1. C3H2Cl3N3 (P21/c): r2SCAN+rVV10 volume 14.6 Å³/atom [experiment: volume = 15.32 Å³/atom (173 K, diffraction)]
2. NbPt8Al2 (C2/m): r2SCAN volume 15.2 Å³/atom
3. Rb2PaWO6 (Fm-3m): r2SCAN volume 14.7 Å³/atom
4. V3Mo3Ge2 (R32): r2SCAN volume 14.1 Å³/atom